Within r2SCAN meta-GGA, MoSi2-type AlAu2 is found to have a D(E) averaged from about 0.2 eV below to about 0.2 eV above E_F of 0.222 states/eV per atom and an average band velocity magnitude at E_F of 12.31 10⁵ m/s.

GeSi5C2 [Amm2] (P = 4.5 GPa) was studied in r2SCAN meta-GGA, where its volume per atom equals 14.6 Å^3/atom.

Within PET-OMAD-S (machine-learned potential), Ga2BP3 [P3m1] is found to have a volume per atom of 17.1 Å^3/atom.

Within DFT-LDA, InAlS3 [Cmc21] is found to have a formation energy from the elements of -0.93 eV atom⁻¹.

Cs2SCl6 [Fm-3m] was studied in DFT-LDA, where its theoretical E_g equals 2.03 eV.

K2SnSe3 [P-1] (-1.5% (001) biaxial strain) was studied in DFT (PBEsol), where its theoretical E_g equals 1.60 eV.

HfCuGa [P-6m2] was studied in r2SCAN meta-GGA, where its ρ_ph(300 K) in the ab plane equals 17.15 μΩ-cm, its e-ph resistivity at 300 K (I ∥ c) equals 45.88 μΩ-cm, its electron-phonon mass enhancement parameter λ equals 0.148 and its electronic MFP λ_e (T = 300 K) equals 16.81 nm.

BaZnOS [P3m1] was studied in AFQMC, where its cohesive energy equals 4.223 eV atom⁻¹.

Ti3Se [R-3c] was studied in mBEEF, where its formation energy from the elements equals -0.21 eV atom⁻¹.

Within HSE06 hybrid DFT, Au3SbSe4 [P-43m] is found to have a volume per atom of 23.6 Å^3/atom.

Sb2S2Se [R3m] was studied in rev-vdW-DF2, where its min. optical phonon freq. at Γ (imag. as negative) equals 50.16 cm^-1.

Within DFT (PBEsol), bcc Na (-2.25% (111) biaxial strain) (remark: doubtful: the k-mesh, or the interpolation on it, may be too coarse) is found to have a volume per atom of 35.3 Å^3/atom. When unstrained Na (Im-3m) is measured, the volume is 37.71 Å³/atom (5 K, diffraction).

Within DFT (PBEsol), Mg2HgZn2Se5 [R3m] (remark: without LO-TO splitting) is found to have a highest optical phonon frequency at Γ of 319 cm^-1.

Zr2TaC3 [Immm] was studied in r2SCAN meta-GGA, where its D(E) averaged from about 0.2 eV below to about 0.2 eV above E_F equals 0.226 states/eV per atom, its orientationally averaged unscreened plasma frequency equals 5.538 eV and its (ρλ)_avg over directions equals 12.81 10⁻¹⁶ Ω m².

Bi4As2S3 [P-3m1] was studied in r²SCAN+rVV10, where its effective mass of electrons equals 0.13 m_0.

TiCuB [Cmcm] was studied in r2SCAN meta-GGA, where its longest B bond length in the first coordination shell equals 1.752 Å.

Na3AgLi2Sb2 [P3m1] was studied in DFT (PBEsol) (remark: doubtful: the cell and its end members may not have kept one structure), where its energy relative to the composition-weighted average of Na2LiSb and Ag2LiSb in their P63/mmc forms equals 8.013 meV/atom.

ScGaAl2N4 [Cmmm] was studied in r2SCAN meta-GGA, where its effective mass of electrons equals 0.56 m_0.

Within optPBE-vdW, SrPb5Se6 [C2/m] is found to have a formation energy from the elements of -0.86 eV atom⁻¹.

AlNb2B6 [P6/mmm] was studied in r²SCAN+rVV10, where its formation energy from the elements equals -0.47 eV atom⁻¹.

CsK2AsO4 [I-42m] was studied in DFT (PBEsol), where its theoretical E_g equals 3.60 eV.

ZrHfNbN3 [P3m1] (-0.75% biaxial strain in the (0001) plane) was studied in DFT-LDA, where its D(E) averaged from about 0.2 eV below to about 0.2 eV above E_F equals 0.337 states/eV per atom, its total energy per atom referenced to zero strain equals 2.082 meV/atom and its mean in-plane stress σ_∥ (positive = tensile) equals -3.783 GPa.

Within r²SCAN+D4, In4Al2NSb3As2 [Pm] is found to have a theoretical E_g of 0.00 eV.

Within TM, SrPt3Sn2 [P6/mmm] is found to have a D(E) averaged from about 0.2 eV below to about 0.2 eV above E_F of 0.608 states/eV per atom.

Re2Al [I4/mmm] was studied in HSE06 hybrid DFT (remark: doubtful), where its average band velocity magnitude at E_F equals 5.617 10⁵ m/s.

Within DFT (PBEsol), Pt6AuSb [Fm-3m] is found to have a volume per atom of 15.9 Å^3/atom.

YAgF4 [P4/mmm] was studied in DFT (PBEsol), where its formation energy from the elements equals -3.04 eV atom⁻¹.

Within vdW-DF-cx, SbScO3 [R3m] is found to have an orientationally averaged effective hole mass (harmonic average) of 1.671 m_0 and a frequency of the highest optical mode at Γ in the computed cell of 718.1 cm^-1.

Within DFT (PBEsol), KLi2As [R-3m] (remark: without LO-TO splitting) is found to have a highest optical phonon frequency at Γ of 431 cm^-1.

Ti4Ni3PtGe4 [P-43m] was studied in DFT-LDA, where its volume per atom equals 14.9 Å^3/atom.

SO3 [P2_1/c] ([001], [010] shear strain component = +4.5%) was studied in r²SCAN+D3(BJ), where its total energy per atom referenced to zero strain equals 0.697 meV/atom and its shear stress σ_s equals 0.387 GPa.

Within HSE06 hybrid DFT, CaMg2Hg2 [I4/mmm] (remark: without LO-TO splitting) is found to have a highest optical phonon frequency at Γ of 254 cm^-1.